We ran DFT-r2SCAN on HfCo2BSi (space group I4mm) and found that its density of states within about 0.4 eV of the Fermi level is 0.429 states/eV per atom.

When hexagonal PtCoFe (space group P-6m2) is calculated with DFT-r2SCAN, the lattice constant a is 4.133 Å, the lattice constant c is 2.613 Å, the density is 13.31 g/cm³, the mean distance to the nearest neighbour is 2.462 Å and the shortest distance between two atoms is 2.386 Å.

We ran PBEsol+DMFT on tetragonal FeTlKRbO4 (space group I-4) (remark: not the ground state) and found that its largest lasting moment of a d shell in the paramagnet is 4.617 μB and its largest instantaneous moment of a d shell is 4.655 μB.

We ran DFT-r2SCAN on the (100) surface plane of orthorhombic Hg4MgSeTe4 (space group Imm2) (film thickness 6.8 Å) and found that its mean distance to the nearest neighbour is 2.731 Å, its distance between the film's outermost nuclei is 5.014 Å and its shortest distance between two atoms is 2.553 Å.

We ran vdW-DF3-opt2 on a Bi substitutional on In in cubic In3Te4 (space group P-43m) (substitution level 1/12) (remark: doubtful: it includes the strain energy of another functional's geometry) and found that its substitution energy is 0.6 eV.

When a Be substitutional on Ru in B2 AlRu (space group Pm-3m) (substitution level 1/16) is calculated with DFT-r2SCAN, the density of states within about 0.4 eV of the Fermi level is 0.633 states/eV per atom.

We ran DFT-PBEsol on the (010) surface plane of monoclinic Bi2SnAu2 (space group P21/m) (film thickness 6.5 Å) and found that its work function is 4.2 eV.

We ran vdW-DF3-opt2 on a Si substitutional on Ga (site 2 of 4) in monoclinic Ga4In4SeTe7 (space group Pm) (substitution level 1/8) (remark: doubtful: it includes the strain energy of another functional's geometry) and found that its substitution energy is 1.4 eV.

When the (10-11) surface plane of MgGeO3 ilmenite (film thickness 4.1 Å) is calculated with vdW-DF-cx, the computed smallest direct gap is 3.016 eV. Measurements on bulk MgGeO3 (Pbca) find an optical gap of 5.68 eV (polycrystal, 295 K, diffuse reflectance).

We ran DFT-r2SCAN on the (001) surface plane of orthorhombic PtRu6Ta5 (space group Immm) (film thickness 19.0 Å) and found that its surface energy is 2.9 J/m2.

We ran HSE12s on a (100) surface slab of ZnAuNi2 (thickness ≈ 8 Å, indices referred to the ordered cell) (remark: doubtful: the cells may be in different spin or electronic states, so their differences needn't come from the stated change) and found that its density of states within about 0.2 eV of the Fermi level is 0.461 states/eV per atom.

When the (10-10) surface plane of anti-NiAs-type RhB (film thickness 8.7 Å) is calculated with r2SCAN+rVV10, the density of states within about 0.2 eV of the Fermi level is 0.216 states/eV per atom.

We ran DFT (LDA) on a neutral Ir vacancy in C15 ScIr2 (space group Fd-3m) (24-atom cell) and found that its density of states within about 0.4 eV of the Fermi level is 0.817 states/eV per atom.

We ran DFT-r2SCAN on Ca2MgSe3 (space group Immm) and found that its volume is 24 Å³/atom.

When the (110) surface plane of tetragonal Au4VHf (space group P4/mmm) (film thickness 4.9 Å) is calculated with DFT-PBEsol, the mean distance to the nearest neighbour is 2.751 Å, the distance between the film's outermost nuclei is 2.697 Å and the shortest distance between two atoms is 2.720 Å.

When Ca substituting for Mg (next to 12 Cu, 1 In and 3 Mg) in Mg3Cu8In (space group P3m1) (1 in 9) is calculated with BEEF-vdW, the density of states within about 0.4 eV of the Fermi level is 0.368 states/eV per atom.